First-principles data

chalcopyrite CuGaS₂, +1.5% (001) biaxial strain | evGW0@PBEsol | calculated direct gap E_g,dir 1.803 eV [measured: CuGaS2 (I-42d): band gap = 2.53 eV (with an exciton binding energy of 29 meV added, extrapolated to 0 K, by photoluminescence, on a single crystal)]